Computed values

Formula, Symmetry, Case, Method, Remark, Result, observed
S₃Se₄Sn₄Te, -, 2D form, DFT (PBEsol), -, mean distance to the closest neighbouring atom 2.655 Å; vertical height h between the lowest and highest atoms 3.467 Å; lattice parameter a 7.552 Å; mean distance d_avg of the 6 nearest atoms from the Sn site 2.686 Å, -
B2 RuTa, #221, -, rev-vdW-DF2, -, density of states within about 0.2 eV of the Fermi energy 1.488 states/eV per atom; average v_F 3.364 10⁵ m/s, -
chromium dihydride (CrH₂), #225, with the lattice vectors of VH₂, DFT (PBEsol), -, calculated band gap E_g 0.0 eV, -
CdFeO₂, #123, -, revPBE, -, calculated band gap E_g 0.0 eV, -
In4N2PSb, Cm, -, DFT (r2SCAN), -, lattice parameter a 13.57 Å; b-axis lattice constant 3.817 Å; lattice parameter c 6.940 Å; ρ 5.982 g/cm³; mean distance to the closest neighbouring atom 2.301 Å; β angle of the conventional unit cell 98.58 deg, -
potassium niobate (KNbO₃), #221, -, rSCAN, -, enthalpy of formation -2.7 eV per atom, "KNbO3 (orthorhombic perovskite, Amm2): formation enthalpy = -1336 kJ/mol (powder, 298 K, oxide melt solution calorimetry with thermochemical cycle)"
CdMnTe₂, #8, biaxially strained by +1.5% in the (001) plane, PBEsol0, "doubtful: the step to a band edge, which was taken from another method's bands, may not hold here", calculated band gap E_g 2.7 eV, "unstrained CdMnTe2 (alloy, F-43m): band gap = 2.1 eV (293 K, optical absorption edge)"
hafnium monosilicide (HfSi), #194, hexagonal wurtzite as starting point, DFT (PBE), -, enthalpy of formation -0.2 eV per atom, "HfSi (Pnma): formation enthalpy = -34 kcal/mol, or -0.737 eV/atom (298 K, listed as formation energy)"
HfO₄W, #65, biaxially strained by -1.5% in the (001) plane, BLYP, -, calculated band gap E_g 0.0 eV, -
GeO₈SiW₂, #35, -, optB86b-vdW, -, density of states within about 0.4 eV of the Fermi energy 0.309 states/eV per atom, -
Sc2InGaN4, P3m1, on the lattice of Sc2InAlN4, DFT (PBE), -, directionally averaged hole effective mass (harmonic mean) 0.630 m_e, -
Hf₂O₈TiZr, #25, -, DFT (PBE), -, effective mass of electrons 1.32 m_e, -